DFT results

Experiment gives SnSe2 (1T, CdI2-type, P-3m1) a Debye temperature of 180 K (powder, calorimetric, low-temperature heat capacity).
Q: What does r2SCAN+rVV10 give for 4H-SnSe2 (P63mc)?
A: The ω$_{max}$ is 259 cm⁻¹, the average phonon frequency ⟨ω⟩ is 138 cm⁻¹, the equivalent Debye temperature for the first phonon frequency moment is 264 K, the maximum phonon gap width Δω$_{max}$ is 0 cm⁻¹, the ZPVE is 25.6 meV atom⁻¹ and the c$_v$ at 298 K is 0.259 J g⁻¹ K⁻¹.